First-principles data

crystal, symmetry, system, functional, remark, result, measured
TaMoCN, P-3m1, "B substituting for C, 1 in 8", DFT (PBEsol), -, substitution energy 0.55 eV, -
GaZn15Ag6Sr6, P1, -, hybrid DFT (HSE06), -, density of states within about 0.4 eV of the Fermi level 0.383 states/eV per atom, -
SnPd2Pt2, -, "(100)-oriented slab, approximately 9 Å in thickness, {100}-oriented with respect to the parent tetragonal axes", vdW-DF-C09, -, density of states within about 0.2 eV of the Fermi level 0.705 states/eV per atom, -
(11-20) Zn3Mg2S4Te surface, R3m, 7.9 Å slab, N12, -, ionization energy 5.41 eV, -
CuPdLa2, Amm2, -, DFT (r2SCAN), -, volume 25.5 Å³ per atom, -
Hg3Tl2Se4, C2/c, "S_{Se} center (site 1 of 2), 1/16 substitution", DFT-LDA, -, calculated widest gap near the Fermi level 1.223 eV; calculated gap between filled and empty levels 1.223 eV, undoped Hg3Tl2Se4 (C2/c): optical gap = 1.57 eV (at an unstated temperature)
ordered In0.25Ga0.75As, Pm, "neutral As_{In} center, 32-atom supercell", DFT (r2SCAN), -, mean outward shift of the defect site's first shell of neighbours 0.003 Å; largest shift of a host atom 0.097 Å, -
AlZn4Au3Sr2, C222, "Ga_{Au} center (5-fold site), 1/9 substitution", PET-MAD-S 1.6 (machine-learned potential), "doubtful: the cells may differ in a second way, such as a distortion that only some of them made, so their differences needn't come from the stated change", substitution energy 0.49 eV, -
(100) Pd3Zr surface, I4/mmm, 7.9 Å slab, DFT (PBEsol), -, work function 4.31 eV, -
(010) NbTa2P surface, Cmcm, 9.6 Å slab, DFT (r2SCAN), -, surface energy 2.71 J/m², -
AlCu5Ni2Pt2, C2, "Mn_{Cu} center (next to 2 Al, 6 Cu, 2 Ni and 2 Pt), 1/15 substitution", DFT (r2SCAN), -, density of states within about 0.4 eV of the Fermi level 0.489 states/eV per atom; spin polarisation near the Fermi level -13.19 %; net spin moment of the cell 6.425 μB; largest spin moment on one atom 3.897 μB, -
(001) AlVF5 surface, Immm, 11.3 Å slab, GAM, -, ionization energy 5.90 eV, -
AlBNP, R3m, "neutral O interstitial, 64-atom cell, from the pure elements", DFT-LDA, doubtful: it includes the strain energy of another functional's geometry, formation energy -2.65 eV, -
(001) LaAsP surface, P2_1/c, 10.1 Å slab, DFT (r2SCAN), -, surface energy 1.04 J/m², -
monocalcium aluminate (CaAl2O4), P2_1/m, "(010)-oriented surface, 9.4 Å slab", revTPSS, -, ionization energy 5.34 eV, -
sodium hexachlorozirconate (Na2ZrCl6), R-3, "2D sheet, 2-layer slab", DFT-LDA, -, calculated smallest direct gap 3.685 eV, -
Bi2Te3-type indium(III) telluride, R-3m, "Sb_{In} center, 1/14 substitution", r2SCAN+D3(BJ), "doubtful: the cells may differ in a second way, such as a distortion that only some of them made, so their differences needn't come from the stated change", lattice constant c 30.65 Å; mean distance from the doped site to its 6 nearest neighbours 3.128 Å; change in volume per atom 4.719 %, -
(001) Pb6MgS7 surface, C2/m, 9.1 Å slab, DFT (PBEsol), -, electron affinity 3.42 eV, -
CaHfSiO5, C2/c, -, DD-PBE0, -, calculated widest gap near the Fermi level 7.905 eV; calculated gap between filled and empty levels 7.905 eV, -
PdBaSiGe2, I4mm, -, r2SCAN+rVV10+SOC, -, density of states within about 0.4 eV of the Fermi level 0.337 states/eV per atom, -
(10-10) AlNiYb surface, P-62m, 22.8 Å slab, SevenNet-0 (machine-learned potential), -, surface energy 0.89 J/m², -
(110) AlZn3Zr4 surface, P4/mmm, 6.5 Å slab, r2SCAN+SOC, -, calculated band gap 0.00 eV, -
(101) RhNb surface, P4/mmm, 4.6 Å slab, hybrid DFT (HSE06), "doubtful: the cells may differ in a second way, such as a distortion that only some of them made, so their differences needn't come from the stated change", work function 4.58 eV, -
Ti4AuZn, P4/mmm, -, rVV10, -, density of states within about 0.4 eV of the Fermi level 0.817 states/eV per atom, -